DFT results

| crystal | symmetry | system | observed | method | remark | result |
|---|---|---|---|---|---|---|
| brucite MgH2O2 | - | shear strain of +6.75% between the [0001] and [1-100] directions | - | rev-vdW-DF2 | - | energy difference ΔE with respect to the unstrained lattice 3.550 meV/atom; shearing stress 1.782 GPa |
| orthorhombic C1 Mn3 | Pnma, no. 62 | - | formation enthalpy -15.1 kJ/mol (298 K) | DFT-LDA | doubtful: it includes the strain energy of another functional's geometry | heat of formation -0.2 eV per atom |
| trigonal Al1 As2 B3 N6 | P3m1, no. 156 | - | - | GFN1-xTB (tight binding) | - | near-Fermi-level density of states (DOS, window half-width ≈ 0.4 eV) 0.217 states/eV per atom |
| trigonal Re1 S6 Se2 W3 | P3m1, no. 156 | - | - | TPSS | - | near-Fermi-level density of states (DOS, window half-width ≈ 0.4 eV) 0.220 states/eV per atom |
| cubic Cu3 Lu1 Mn4 O12 | Im-3, no. 204 | - | a = 7.241 Å (295 K, neutron or synchrotron X-ray diffraction) | PBE+U | - | cell length a 7.388 angstrom |
| cubic Li2 Lu1 | Fd-3m, no. 227 | - | - | WC | - | near-Fermi-level density of states (DOS, window half-width ≈ 0.2 eV) 0.809 states/eV per atom; shear modulus (VRH average) 14.51 GPa; polycrystalline Young's modulus (Hill) 37.34 GPa; C11 48.99 GPa; C12 19.22 GPa; C44 14.27 GPa |
| orthorhombic Nb1 P2 Ta1 | Imm2, no. 44 | - | - | GGA-PBE | - | heat of formation -1.0 eV per atom |
| orthorhombic Ge1 O6 Si2 | C222, no. 21 | +2.4% isotropic strain within the (100) plane | - | GGA-PBEsol | - | average volume per atom 15 Å³ per atom |
| hexagonal Lu1 O6 Sc1 Y2 | P-6m2, no. 187 | - | - | GGA-PBEsol | - | average volume per atom 14 Å³ per atom |
| tetragonal Ba1 O2 Sn1 Te1 | P4/mmm, no. 123 | - | - | GGA-PBEsol | - | average volume per atom 22 Å³ per atom |
| tetragonal Ce1 O2 | I4_1/amd, no. 141 | - | Ce1 O2 (Fm-3m): electronic permittivity 5.31 (single crystal, transmissivity and reflectivity) | r²SCAN | - | frequency of the lowest Γ-point optical mode (negative values denote imaginary frequencies) 110.9 cm⁻¹; mean electronic dielectric constant ε∞ 5.162 |
| tetragonal Ni2 Pd1 Pt1 | I-4m2, no. 119 | - | - | GGA-PBEsol | - | intraband plasma frequency ωp (E ∥ c) 4.877 eV; ρ0λ averaged over transport directions 6.314 10⁻¹⁶ Ω m²; basal-plane ρλ 5.859 10⁻¹⁶ Ω m²; (ρλ)_c 7.472 10⁻¹⁶ Ω m² |
| Bi1 Br5 I1 Sb1 | - | 2D form | - | GGA-PBE | doubtful | ionization potential 6.8 eV |
| 3R-GaSe | - | -1% isotropic strain within the (0001) plane | unstrained GaSe (P63/mmc): volume 24.24 Å³/atom (diffraction) | optB88-vdW | - | average volume per atom 26 Å³ per atom |
| Hf2Zr2NbO10 | R-3m | - | - | GGA-PBEsol | - | volumetric mass density 8.250 g/cc; mean nearest-neighbor separation 2.171 angstrom; cell length a 3.556 angstrom; lattice parameter c 43.68 angstrom; average distance from the Nb site to its 8 nearest neighbors 2.157 angstrom |
| chalcopyrite CuGaSe2 | I-42d | -0.5% uniaxial strain along [110] | - | MACE-MPA-0 (machine-learned potential) | - | energy difference ΔE with respect to the unstrained lattice 0.126 meV/atom; longitudinal stress in uniaxial tension (+) or compression (−) -0.358 GPa |
| stishovite (SiO2) | - | shear strain of +0.75% between the [110] and [001] directions | - | GGA-PBEsol | - | energy difference ΔE with respect to the unstrained lattice 0.329 meV/atom; shearing stress 1.811 GPa |
| orthorhombic O4 Si1 Sn1 | Cmmm, no. 65 | -4.5% isotropic strain within the (100) plane | - | GGA-PBEsol | - | energy difference ΔE with respect to the unstrained lattice 77.05 meV/atom; average in-plane stress (σxx + σyy)/2 (tensile > 0) -29.76 GPa |
| monoclinic N8 Te1 W1 Zn6 | Pm, no. 6 | - | - | HSE06@PBE | - | calculated lowest direct bandgap 2.702 eV |
| trigonal S1 Se2 Zn3 | P3m1, no. 156 | +1% [1-100] uniaxial strain, lateral dimensions fixed | - | GGA-PBEsol | - | mean nearest-neighbor separation 2.385 angstrom; shortest Zn nearest-neighbour distance 2.326 angstrom; longest Zn bond length in the first coordination shell 2.449 angstrom |
| rhombohedral Mn1 O6 Ru1 V2 | R3, no. 146 | - | - | PET-OMat-S (machine-learned potential) | without LO-TO splitting | ω_max(Γ) 562 cm⁻¹ |
| hexagonal In1 S1 | P6_3/mmc, no. 194 | - | In1 S1 (β, orthorhombic, Pnnm): band gap 2.07 eV (indirect) | r²SCAN | - | calculated band gap Eg 0.0 eV |
| tetragonal Hf1 O6 Ru1 Sn2 | P4/mmm, no. 123 | at a pressure of 4 GPa | - | SevenNet-l3i5 (machine-learned potential) | - | average volume per atom 13 Å³ per atom |
| tetragonal Cd1 Fe2 O4 | I4_1/amd, no. 141 | -1% isotropic strain within the (001) plane | - | GGA-PBEsol | - | magnetic moment per atom 0.0 μ_B/atom |
| β-RuTa | - | - | volume 16.19 Å³/atom (diffraction) | PW91 | - | average volume per atom 16 Å³ per atom |
| orthorhombic Mo1 Pt2 Si3 | Pmc2_1, no. 26 | +2% isotropic strain within the (001) plane | unstrained Mo1 Pt2 Si3 (Pmc21): volume 14.57 Å³/atom (293 K, diffraction) | r2SCAN+rVV10 | - | average volume per atom 15 Å³ per atom |
| NaMnF3 | Pm-3m | - | - | DFT-LDA | not the ground state | maximum local spin moment 4.883 Bohr magnetons |
| rhombohedral Al1 Lu1 O3 | R-3, no. 148 | constrained to the ScAlO3 lattice | - | HSE03 | - | calculated band gap Eg 6.5 eV |
| rhombohedral As1 K4 P1 Zn1 | R3m, no. 160 | +3% [11-20] uniaxial strain, lateral dimensions fixed | - | r²SCAN | doubtful | orientationally averaged effective hole mass (harmonic average) 2.314 mₑ |
| rhombohedral Co1 Ni2 Ru1 Si8 | R3m, no. 160 | - | - | GGA-PBE | - | calculated band gap Eg 0.0 eV |
| orthorhombic Ag5 Cu1 Sn2 | Pmm2, no. 25 | - | - | PET-OMat-S (machine-learned potential) | - | frequency of the lowest Γ-point optical mode (negative values denote imaginary frequencies) 31.60 cm⁻¹ |
| cubic Cl6 K2 Sn1 | Fm-3m, no. 225 | +1.2% axial strain in the [110] direction | - | DFT-LDA | - | energy difference ΔE with respect to the unstrained lattice 0.144 meV/atom; longitudinal stress in uniaxial tension (+) or compression (−) 0.323 GPa |